Simulation summary

With PET-OMAD-S (machine-learned potential), we obtain for InAl4SbAs4 in R3m (remark: without LO-TO splitting) a maximum zone-center phonon frequency (no LO-TO splitting) of 362 1/cm. With rVV10, we obtain for YHI2 in P63/mmc a calculated smallest direct gap of 2.995 eV. Calculations on trigonal HgTe (mercury(II) telluride) in P3₂21, #154 (-2% biaxial strain in the (11-20) plane) with r²SCAN yield a volume of 32 Å^3/atom. In the lab, unstrained HgTe (F-43m) shows a volume of 33.70 Å³/atom (diffraction). Calculations on tetragonal Ag₂SiTe₄Zn in I4̄2m, #121 with B3PW91 yield a calculated smallest direct gap of 1.200 eV. Calculations on NiPtB2 in I-4m2 (at 4.5 GPa) with vdW-DF-cx yield an electronic DOS in a window of about ±0.2 eV centered on the Fermi energy of 0.145 states/eV per atom. Calculations on cubic Cl₃PSr₃ in Pm3̄m, #221 with r²SCAN yield a bulk elastic modulus of 37 GPa. With HSE12, we obtain for trigonal MgScTa in P3m1, #156 a lowest optical-branch frequency at the BZ center (negative for an imaginary mode) of 113.8 1/cm. Calculations on tetragonal CuLaMg in P4/nmm, #129 with r2SCAN+SOC yield a calculated E_gap of 0.0 eV. With r²SCAN, we obtain for Mg4TeSe3 in Pm-3m a directionally averaged lattice thermal conductivity κ_L at room temperature of 3.471 W/m·K and a directionally averaged lattice thermal conductivity at room temperature without isotope scattering of 3.505 W/m·K. With LDA, we obtain for FeNi2Ge in Fm-3m a net magnetic moment μ of 0.7 μB/atom. With HSE06+D3(BJ), we obtain for V2CdCl6 in C2/m (remark: not the ground state) a CBM effective mass of 0.53 m0. Calculations on tetragonal Bi₂Mg₂Sr in I4/mmm, #139 (+2% biaxial strain in the (001) plane, other dimensions held) with SevenNet-l3i5+D3(BJ) (machine-learned potential) (remark: without LO-TO splitting) yield a maximum zone-center phonon frequency (no LO-TO splitting) of 210 1/cm.